First-principles data

Formula; Symmetry; Functional; Volume [Å³ per atom]; measured
chalcopyrite CuAlS₂; I-42d, tetragonal; r²SCAN+rVV10; 18.1; volume 18.38 Å³/atom (diffraction)
CsK₂Zn₃As₃; P6₃/mcm, hexagonal; r²SCAN+rVV10; 27.5; -
U3Sb2N2; I4/mmm; DFT-PBE; 20.8; -
Cu₂IO₆; C2, monoclinic; r²SCAN+rVV10; 10.6; -
KPd₂F₆; R-3, rhombohedral; DFT-HSE06; 15.8; -
Fe₂Pd₄GaSb; R-3m, rhombohedral; DFT-r2SCAN; 15.2; -
Ca2Fe3O8; P-1; DFT-r2SCAN; 11.6; -
CsBaF₃; Pnma, orthorhombic; DFT-r2SCAN; 24.6; -
CuTaMo2S6; P63/mcm; DFT-PBE; 17.4; -
Sr2GdTaO6; P21/c; DFT-r2SCAN; 14.3; -
LuNiAl₂; Cmcm, orthorhombic; DFT-r2SCAN; 16.7; -
Sm₂Mg₃In; R-3m, rhombohedral; DFT-r2SCAN; 25.8; -
YMn4Cu4Al4; I4/mmm; DFT-r2SCAN; 15.0; -
Gd₂YH₄; R-3m, rhombohedral; DFT-r2SCAN; 15.7; -
NiCrO₃; R-3, rhombohedral; r²SCAN+U; 9.5; -
Mo7P; Pm-3; DFT-PBE; 15.3; -
Cs₇SbTe; F-43m, cubic; r²SCAN+rVV10; 95.7; -
Ba₂LaOsO₆; R-3, rhombohedral; PBE0; 15.7; -
AsSeI; P3m1; DFT-r2SCAN; 30.1; AsSeI (P21/c): volume 30.09 Å³/atom (diffraction)
CsLi2BS3; Pnma; DFT-r2SCAN; 23.1; volume 23.10 Å³/atom (diffraction)
ordered Mg₀.₅Hg₁.₅Hf; P4/mmm, tetragonal; DFT-r2SCAN; 20.4; -
LiNiMnO4; P-1; r²SCAN+U; 9.8; -
Si2P2S; Cc; HSEsol; 19.6; -
Hg₅O₄I₂; C2/m, monoclinic; r²SCAN+D4; 25.2; -
Te₆ICl₂; Cm, monoclinic; r²SCAN+rVV10; 33.6; -
Ba₂FeWO₆; I4/mmm, tetragonal; r²SCAN+U; 13.6; volume 13.38 Å³/atom (diffraction)
Sc₃NiGa₃Si₂; P-62m, hexagonal; DFT-r2SCAN; 16.2; -
Sr₂MnOF₅; C2/m, monoclinic; r²SCAN+U; 12.8; -
Na₃Mn₂SbO₆; C2/m, monoclinic; DFT-r2SCAN; 11.7; volume 11.72 Å³/atom (298 K, diffraction)
CaThF₄; P4/mmm, tetragonal; DFT-r2SCAN; 14.6; -
BiB₃O₆; C2, monoclinic; r²SCAN+rVV10; 10.8; volume 11.13 Å³/atom (diffraction)
Sc₂CF₂; P-3m1, trigonal; DFT-r2SCAN; 12.6; -